## Al4 Sr1 Y1 (F-43m), biaxial ε∥ = +1%, (110) plane
HSE06 results
average volume per atom: 22 Å³/atom

## B1 Bi1 S4 Sr1 (C2/m)
r²SCAN results
ρ_calc: 4.345 g/cm^3
⟨dNN⟩: 2.190 Å
a-axis length: 14.46 Å
length of lattice vector b: 6.200 Å
lattice parameter c: 7.600 Å
lattice angle β of the conventional cell: 102.2 °

## hawleyite (CdS)
LDA results
remark: doubtful
static εr: 10
expt.: CdS (P63mc): static permittivity = 9.4 (low frequency)

## B2 PtAl (Pm-3m)
MS2 results
calculated bandgap: 0.0 eV
expt.: PtAl (P213): band gap = 0 eV (a metal, no gap)

## Heusler ScPd2Sn (Fm-3m)
r²SCAN results
E_f: -0.9 eV/atom

## wurtzite ZnTe, under uniaxial strain of -0.75% in the [11-20] direction
GLLB-SC results
calculated bandgap: 2.0 eV
expt.: ZnTe (P63mc): band gap = 2.3 eV (nanostructure, micro-photoluminescence of single nanowires at room temperature)

## Ag1 Cu1 Hg1 Se4 Si1 (I-4)
GGA-PBEsol results
E_f: -0.3 eV/atom

## Al1 Cu1 (P6/mmm)
GGA-PBEsol results
remark: doubtful: the k-mesh, or the interpolation on it, may be too coarse; without LO-TO splitting
highest-frequency Γ mode without LO–TO splitting: 362 cm^-1